compound & symmetry & system & functional & remark & result & measured \\
\hline
Ge$_3$S$_2$Se$_2$Sn & Pm & - & rev-vdW-DF2 & - & volume per atom 23.2 A^3/atom & - \\
ferruccite (BF$_4$Na) & - & +1% (001) biaxial strain & PBE & - & ε$_s$ 5.0 & - \\
NiPO3 & - & sheet, on the lattice of TiPO3 & WC & - & total magnetic moment per atom 0.40 μ_B/atom & - \\
Ge$_3$Si$_2$Sn & P3m1 & -1.6% (11-20) biaxial strain & GFN1-xTB (tight binding) & - & strain energy E$_s$ 4.723 meV per atom; average in-plane stress (tensile positive) -1.858 GPa & - \\
BaSrTi2O6 & R3m & - & PBEsol & - & volume per atom 12.4 A^3/atom & - \\
GaInNSb & P3m1 & - & PBEsol & - & DOS near E$_F$ (about ±0.2 eV) 0.213 states/eV per atom & - \\
double perovskite O$_6$Sr$_2$TeZn & I4/m & - & MACE-MPA-0 (machine-learned potential) & - & volume per atom 13.1 A^3/atom & - \\
PbPt$_5$Sb & P4/mmm & - & PET-MAD-S 1.6 (machine-learned potential) & without LO-TO splitting & ω$_{max}$(Γ) 162 1/cm & - \\
4H-CSi & - & at 5 GPa & PBE+D3(BJ) & - & theoretical minimum direct energy gap 3.352 eV & CSi (cubic, F-43m) at ambient pressure: smallest direct gap 6.0 eV (300 K) \\
S$_8$TiV$_2$W & C2/m & - & r2SCAN+rVV10 & - & total magnetic moment per atom 0.27 μ_B/atom & - \\
HfO$_4$Sn & Pmma & -4.5% (100) biaxial strain & r²SCAN & - & volume per atom 19.1 A^3/atom & - \\
rocksalt CdO & - & at 16 GPa & LDA & - & DOS near E$_F$ (about ±0.2 eV) 0.030 states/eV per atom & - \\
MoRu2Co & P-6m2 & - & LAK & - & DOS near E$_F$ (about ±0.2 eV) 0.873 states/eV per atom; spin polarization near the Fermi level -24.92 %; highest spin moment of any atom 1.975 μB & - \\
Al$_5$N$_6$Y & P3m1 & - & LDA & - & hole eff. mass (directional harmonic avg.) 0.919 m_e & - \\
InB5N6 & Amm2 & - & revPBE & doubtful & m$_e$* 1.11 m_e & - \\
NbCo2Mo & P4mm & - & PET-OMat-S (machine-learned potential) & - & volume per atom 13.9 A^3/atom & - \\
GeHf2O6 & C222 & at 0.5 GPa & PBE & - & m$_e$* 0.62 m_e & - \\
In$_2$N$_3$Sb$_3$Sc$_4$ & P3m1 & - & rVV10 & - & formation energy -0.62 eV/atom & - \\
Ba$_2$Cl$_2$Cu$_3$O$_4$ & I4/mmm & - & SevenNet-0 (machine-learned potential) & - & volume per atom 20.3 A^3/atom & volume 19.10 Å³/atom (diffraction) \\
BiS$_2$Sb & P3m1 & - & LDA & - & formation energy -0.28 eV/atom & - \\
β-Br$_3$Ti & - & +3.6% (0001) biaxial strain & PBE+D3(BJ) & doubtful & DOS near E$_F$ (about ±0.2 eV) 0.638 states/eV per atom; spin polarization near the Fermi level 64.17 % & - \\
GeSiO4 & P63 & at 12 GPa & r²SCAN & - & m$_e$* 0.52 m_e & - \\
Al$_2$GaN$_3$ & I4/mmm & - & PBEsol & - & K$_0$ 253 GPa & - \\
Pd3Ag & I4/mmm & - & r²SCAN & - & volume per atom 15.5 A^3/atom & - \\
C$_2$Ge$_2$PbSi$_3$ & Cmm2 & - & PBE & - & volume per atom 17.4 A^3/atom & - \\
AlGaN$_4$Y$_2$ & Pmm2 & - & PET-MAD-S 1.6 (machine-learned potential) & - & formation energy -1.27 eV/atom & - \\
C$_5$CrTa$_3$V & R3m & - & PET-OMat-S (machine-learned potential) & - & elastic tensor component C$_{44}$ 189.8 GPa & - \\
AgMo$_3$ & Pm-3n & - & PBE & - & DOS near E$_F$ (about ±0.2 eV) 0.754 states/eV per atom & - \\
InLa$_2$Ni$_2$ & P4/mbm & - & LDA & - & DOS near E$_F$ (about ±0.2 eV) 0.654 states/eV per atom & - \\
O$_4$Sr$_2$Zr & Pbam & ε$_{biax}$ = +1% in the (010) plane, all other strains zero & AM05 & - & theoretical minimum direct energy gap 3.456 eV & - \\
Cs$_2$I$_6$MnPt & P-3m1 & - & PBE & doubtful: the gap is so narrow that the bands may be crossed or inverted & theoretical energy gap 0.05 eV & - \\
Ag$_2$CO$_3$ & C2/m & - & PBEsol & - & density ρ 6.047 g/cm³; ⟨d$_{NN}$⟩ 1.683 Å; lattice parameter along the a axis 9.193 Å; b 5.075 Å; β (conventional cell) 111.4 °; mean first-shell distance ⟨R⟩ for the Ag site 2.841 Å & Ag2CO3 (P21/m): density 6.08 g/cm³ (298 K) \\